DFT results

Crystal  Symmetry  Case  Theory  Remark  Result  measured
N2OTi2  Cmc2_1  -  PW91  -  ΔHf -2.1 eV atom⁻¹  -
Al2GaInO6  P-3m1  -  DFT-PBE  -  hole eff. mass (directional harmonic avg.) 1.522 m₀  -
FeIn4MnO8  F-43m  -  PW91  not the ground state  net spin moment 0.7 μB/atom  -
NbW3  Fm-3m  -  DFT (r2SCAN)  -  softest optical mode frequency at q = 0 (negative if unstable) 172.1 cm^-1  -
Cu3Sn  Pmmn  -1.6% biaxial strain in the (001) plane  DFT-PBE  -  largest Cu–ligand distance in the first coordination shell 3.108 Å; lattice strain perpendicular to the (001) planes 2.270 %  -
BaSrCa2Sn2  Pmn21  +5.4% shear strain between [001] and [100]  DFT-PBEsol  -  energy relative to the unstrained structure 8.176 meV atom⁻¹; shear stress 1.376 GPa  -
PtSn4  Ccce  +1% biaxial strain in the (001) plane  rev-vdW-DF2  -  volume 24 Å³ per atom  unstrained PtSn4 (Ccce): volume 23.39 Å³/atom (diffraction)
ordered GaSe0.5S0.5  -  isolated sheet, +0.5% biaxial strain in its plane  DFT (LDA)  -  energy relative to the unstrained structure 0.343 meV atom⁻¹; avg. in-plane σ2D (tension > 0) 0.531 N/m  -
Hg3SSeTe  P3m1  -  DFT (LDA)  -  volume 29 Å³ per atom  -
N2TaV  P-6m2  at 6 GPa  DFT (r2SCAN)  -  a 2.840 Å; c 5.499 Å; density ρ 11.24 g/cm³; mean nearest-neighbor separation 2.115 Å  -
CuNi  Pm-3m  -  PET-OMat-S (machine-learned potential)  without LO-TO splitting  ω_max(Γ) 265 cm^-1  -
ordered Hg0.5Zn0.5S  P3m1  -  DFT-PBE  -  softest optical mode frequency at q = 0 (negative if unstable) 40.20 cm^-1  -
CsMn3As5O19  Cm  -  PBE+U  -  maximum site-projected spin moment 3.210 Bohr magnetons  -
FeAs (iron monoarsenide)  P6_3/mmc  -  DFT-PBEsol  -  ΔHf -0.2 eV atom⁻¹  FeAs (westerveldite, Pnma): formation enthalpy -43.51 kJ/mol, or -0.2255 eV/atom (298.15 K)
Rb2NiGe2O6  C2221  -  PBE+U  -  maximum site-projected spin moment 1.780 Bohr magnetons  -
Ge2SbScTe5  P3m1  -  DFT (r2SCAN)  -  hole eff. mass (directional harmonic avg.) 0.110 m₀  -